Simulation summary

Be5S4Te (I-4m2) by DFT (LDA) => bulk elastic modulus 92 GPa
ScTi₂N₃ (#71) by PET-MAD-S 1.6 (machine-learned potential) => bulk elastic modulus 247 GPa
Cd₂Zn₂STe₃ (#38) by Stillinger-Weber (force field) => bulk elastic modulus 57 GPa
Na₃IF₂ (#164) by SOGGA11 => bulk elastic modulus 22 GPa
In4AlN5 (I-4m2) by GFN1-xTB (tight binding) => bulk elastic modulus 81 GPa
rock salt zinc oxide by PET-OMAD-S (machine-learned potential) => bulk elastic modulus 172 GPa; vs expt.: bulk modulus = 191 GPa (powder, 300 K, X-ray P-V-T Birch-Murnaghan fit)
LaMgAg (#139) by PET-MAD-S 1.6 (machine-learned potential) (remark: doubtful: it relaxed to a cell whose proportions differ from the given one's by over 8%) => bulk elastic modulus 48 GPa
NaInZrF₆ (#149) by DFT (PBEsol) => bulk elastic modulus 22 GPa
Mg₂Cd₃ZnO₆ (#5) by DFT (PBEsol) => bulk elastic modulus 91 GPa
Ta₃W₂Mo (#123) by DFT (PBEsol) => bulk elastic modulus 257 GPa
MoPtAl₂ (#123) by SevenNet-l3i5 (machine-learned potential) => bulk elastic modulus 187 GPa
In₃P₂As (#21) by PET-OMAD-S (machine-learned potential) => bulk elastic modulus 61 GPa